Simulation summary

Compound  Symmetry  Case  observed  Functional  Remark  Theoretical band gap [eV]
SrAgO2  C2/m  (110) surface, 14.3 Å film  -  r²SCAN+rVV10  -  0.00
Ru$_3$V  -  slab model of the (111) surface, about 9 Å thick, with Ni for the outermost Ru  -  DFT (PBEsol)  -  0.00
PtTe  P4$_2$/mmc  -  PtTe (R-3m): band gap 0 eV (a metal, no gap)  DFT (r2SCAN)  -  0.00
Bi$_3$La  I4/mmm  -  -  DFT (PBEsol)  -  0.00
(110)-oriented PtRhFeMg surface  F$\bar{4}$3m  4.3 Å film  -  DFT (r2SCAN)  -  0.00
AuAl  P4/nmm  (001) surface, 15.8 Å film  bulk AuAl (monoclinic B31, P21/m): band gap 0 eV (metallic, no gap)  DFT-LDA  -  0.00
TaSn4S5Se5  Cm  -  -  HSE06+D3(BJ)  -  0.00
AlGaPAs  P3m1  -  -  hybrid DFT (HSE06)  -  1.95
BaPdO3  C2/m  -  -  DFT (r2SCAN)  -  1.83
(001)-oriented MoRh$_2$O$_6$ surface  P4$_2$/mnm  18.0 Å film  -  hybrid DFT (HSE06)  doubtful  0.62
Al$_2$BaO$_4$  C2  -  Al2BaO4 (P63): optical gap 6.5 eV (roughly, at 10 K, by ultraviolet excitation spectroscopy, on a powder)  GAM  -  3.83
TiZrB  Cm  -  -  hybrid DFT (HSE06)  -  0.00
Cd$_6$SrRa$_2$As$_6$  P$\bar{3}$1m  -  -  SCAN0  -  1.57
Ru3CoNiAl5  P4mm  (110) surface, 6.3 Å film  -  hybrid DFT (HSE06)  -  0.00
CaPtGe  P213  -  -  hybrid DFT (HSE06)  -  0.00
Ni$_2$Fe$_3$Mn$_2$  C2/m  -  -  hybrid DFT (HSE06)  not the ground state  0.00
Au$_2$CaBa  Fm$\bar{3}$m  -  -  DFT (PBEsol)  -  0.00
(100)-oriented Al$_3$Ga$_2$P$_3$Sb$_2$ surface  Imm2  8.1 Å film  -  HSEsol  -  1.70
LaNi2SbN  Cmcm  -  -  HSE03  -  0.00
CuAg$_2$PS$_4$  I$\bar{4}$  -  -  HSE03  -  2.17
Fe4IrAl5  P4/mmm  (110) surface, 6.1 Å film  -  hybrid DFT (HSE06)  -  0.00
PdPt$_5$  P2/m  -  -  hybrid DFT (HSE06)  -  0.00
(110)-oriented Mo$_5$NbTa$_4$ surface  P4/mmm  4.5 Å film  -  hybrid DFT (HSE06)  -  0.00
orthorhombic antiperovskite Sr$_3$SiO  -  -  optical gap 0.84 eV (from a Tauc plot for a direct gap, at room temperature, by diffuse reflectance, on a pressed powder)  BLYP  -  0.37